{"formula": "Ti-Mo-Al compound Ti3MoAl2", "sg": "P-3m1, #164", "case": "uniaxial strain ε = -0.75% along [0001]", "xc": "EAM (force field)", "volume per atom [A^3/atom]": 18}
{"formula": "SbGaO2Se", "sg": "P4mm, #99", "case": "biaxially strained by +1.5% in the (001) plane, cell otherwise fixed", "xc": "rMGGAC", "remark": "doubtful: the run may have ended in a false, metastable or unconverged electronic or spin state", "theoretical lowest direct bandgap [eV]": 2.186}
{"formula": "CoRhAs2 (cobalt rhodium arsenide)", "sg": "Pmc21, #26", "xc": "PET-OMat-S (machine-learned potential)", "G_VRH [GPa]": 64.89, "Hill-averaged Young's modulus [GPa]": 170.7, "total energy with respect to the P21/m structure [meV/atom]": 0.86, "Poisson's ratio (Hill)": 0.315, "longitudinal wave velocity of the polycrystalline aggregate [km s⁻¹]": 5.224, "polycrystalline transverse sound velocity [km s⁻¹]": 2.715}
{"formula": "AgAu2AsS4", "sg": "Pmn21", "xc": "DFT-PBEsol", "CBM effective mass [m0]": 0.74}
{"formula": "AlAsSiS", "sg": "P3m1, #156", "xc": "RS-DDH", "theoretical energy gap [eV]": 2.0}
{"formula": "In3Ga2P2As3", "sg": "Imm2", "case": "-3.6% biaxial strain in the (010) plane", "xc": "DFT-r2SCAN", "volume per atom [A^3/atom]": 24}
{"formula": "BaZnSb2 (barium zinc antimonide)", "sg": "P4/nmm, #129", "case": "biaxial ε_∥ = +1.6%, (001) plane", "xc": "rev-vdW-DF2", "volume per atom [A^3/atom]": 31}
{"formula": "Zn-Au-Ga compound ZnAu2Ga", "sg": "P63/mmc, #194", "case": "at the lattice parameters of MgAu2Ga", "xc": "LDA (VWN)", "average DOS within approximately ±0.2 eV of the Fermi level [states/eV per atom]": 0.206}
{"formula": "CuAl2PSe2", "sg": "I-4m2, #119", "xc": "DFT-PBEsol", "Debye temperature (elastic) [K]": 345.4}
{"formula": "diiron silicide", "sg": "P-3m1, #164", "case": "biaxially strained by +1% in the (0001) plane, cell otherwise fixed", "xc": "DFT-PBEsol", "average nearest-neighbor distance [angstrom]": 2.373, "shortest Fe nearest-neighbour distance [angstrom]": 2.365, "longest Fe–X distance (X = first-shell neighbor) [angstrom]": 2.424}
{"formula": "C4F6", "sg": "R-3m, #166", "case": "6 GPa", "xc": "DFT (LDA)", "remark": "doubtful", "hole eff. mass (directional harmonic avg.) [m0]": 5.328}
{"formula": "In2B2PAs3", "sg": "Cm, #8", "case": "biaxial ε_∥ = +0.75%, (010) plane", "xc": "HSE03", "theoretical lowest direct bandgap [eV]": 0.270}
{"formula": "ordered CdAl0.5In1.5O4", "sg": "R-3m, #166", "xc": "DD-RSH-CAM", "theoretical lowest direct bandgap [eV]": 3.949}
{"formula": "Ba-Mg-Ag-Al compound Ba2MgAgAl4", "sg": "C2/m, #12", "case": "uniaxial strain ε = -1.6% along [010]", "xc": "DFT-PBEsol", "average DOS within approximately ±0.2 eV of the Fermi level [states/eV per atom]": 0.684, "strain energy E_s [meV/atom]": 1.293, "uniaxial stress σ (positive in tension) [GPa]": -0.955}
{"formula": "Lu3Bi3Al2N (lutetium bismuth aluminum nitride)", "sg": "Fmm2, #42", "case": "at the lattice parameters of Lu3Sc3Al2N", "xc": "HISS", "average DOS within approximately ±0.2 eV of the Fermi level [states/eV per atom]": 0.331}
{"formula": "CsZn4Bi2As (cesium zinc bismuth arsenide)", "sg": "P4/mmm, #123", "xc": "DFT (LDA)", "lowest zone-center optical phonon frequency (negative if imaginary) [cm-1]": -55.45}
{"formula": "CB4Cl6O", "sg": "R3m, #160", "case": "2 GPa", "xc": "HSE06+D3", "theoretical energy gap [eV]": 5.3}
{"formula": "aluminium antimonide", "sg": "R-3m, #166", "case": "6 GPa", "xc": "DFT (LDA)", "volume per atom [A^3/atom]": 20, "observed": "AlSb (F-43m) at ambient pressure: volume 28.86 Å³/atom (diffraction)"}
{"formula": "Ba2CoNaN (barium cobalt sodium nitride)", "sg": "P4/mmm, #123", "xc": "DFT-PBEsol", "average DOS within approximately ±0.2 eV of the Fermi level [states/eV per atom]": 0.500, "G_VRH [GPa]": 25.11, "Hill-averaged Young's modulus [GPa]": 63.92, "elastic constant C11 [GPa]": 85.32, "elastic constant C12 [GPa]": 7.11, "elastic constant C13 [GPa]": 17.85}
{"formula": "MgSnP2O8", "sg": "C2/m, #12", "case": "biaxial ε_∥ = -0.5%, (010) plane", "xc": "DFT-HSE06", "theoretical energy gap [eV]": 4.9}
{"formula": "Mo-Pd-Au compound MoPd9Au2", "sg": "I4/mmm, #139", "xc": "TM", "average DOS within approximately ±0.4 eV of the Fermi level [states/eV per atom]": 1.008}
{"formula": "Nb-Cu compound Nb2Cu", "sg": "I4/mcm, #140", "case": "at the lattice parameters of Nb2Pt", "xc": "DFT (LDA)", "average DOS within approximately ±0.2 eV of the Fermi level [states/eV per atom]": 1.205}
{"formula": "B4NP2As", "sg": "P3m1", "xc": "PET-MAD-S 1.6 (machine-learned potential)", "lowest zone-center optical phonon frequency (negative if imaginary) [cm-1]": 124.8}
{"formula": "InAl4NAs4", "sg": "Imm2, #44", "case": "at the lattice parameters of GaAl4NAs4", "xc": "DFT-HSE06", "theoretical energy gap [eV]": 1.1}
{"formula": "Ta3Nb2C5", "sg": "Immm", "case": "+1.5% biaxial strain in the (010) plane", "xc": "DFT-HSE06", "average DOS within approximately ±0.2 eV of the Fermi level [states/eV per atom]": 0.291}
{"formula": "Pd2Se3 (palladium selenide)", "sg": "R-3m, #166", "case": "2 GPa", "xc": "mBEEF", "average DOS within approximately ±0.2 eV of the Fermi level [states/eV per atom]": 0.511}
{"formula": "CrCu3", "sg": "I4/mmm", "xc": "DFT (LDA)", "magnetization M [μB per atom]": 0.0}
{"formula": "C4H12I6O4Ta2", "sg": "P-1, #2", "xc": "r²SCAN+D3(BJ)", "hole eff. mass (directional harmonic avg.) [m0]": 2.122}
{"formula": "MnTiCl6", "sg": "R-3", "xc": "DFT-PBEsol", "incompressibility [GPa]": 27}
{"formula": "tetragonal tungsten bronze K0.6Li0.4NbO3", "sg": "P4/mbm, #127", "case": "biaxial ε_∥ = +1.5%, (110) plane", "xc": "HISS", "theoretical lowest direct bandgap [eV]": 4.225, "observed": "unstrained K0.6Li0.4NbO3 (P4bm): band gap 3.2 eV (298 K)"}
{"formula": "HfZr3P4", "sg": "P-6m2", "xc": "DFT-r2SCAN", "formation energy from the elements [eV/atom]": -1.5}
{"formula": "SnS2O8", "sg": "C2/m, #12", "xc": "DD-PBE0", "theoretical energy gap [eV]": 6.7}